Computed values

With DFT (r2SCAN), we obtain for WMoSi4 (C2/m) a volume per atom of 13 A^3/atom.

Calculations on H1 I1 S1 U1 (R3m) with r2SCAN+rVV10 yield an electron DOS effective mass of 8.4 m_e, a CB effective density of states at 300 K of 6.1e+20 cm^-3, an energy of the next same-spin conduction band above the lowest conduction band of 0.08 eV, an energy distance to the bottom of the conduction band of opposite spin of 0.74 eV, a hole effective mass m_p* of 6.4 m_e and an effective hole mass for density of states calculations of 7.9 m_e.

With hybrid DFT (HSE06), we obtain for Co1 I4 K2 (P21/m) a theoretical bandgap of 3.4 eV.

With r2SCAN shifted to the HSE06 gap, we obtain for Ga5 La3 O14 Si1 (P3) a n_∞ of 1.87, an electronic contribution to the dielectric constant of 3.48, a n at 589 nm of 1.89, a long-wavelength birefringence of 0.008, an optical birefringence at 589 nm of 0.008 and a reciprocal dispersive power of 47. Experimentally, Ga5 La3 O14 Si1 (P321) has a size of the birefringence of 0.0112 (at 589.3 nm, optically positive, prism goniometry). Experimentally, Ga5 La3 O14 Si1 (langasite, P321) has a refractive index of 1.909 (single crystal, at 589 nm, in the basal plane, 298 K).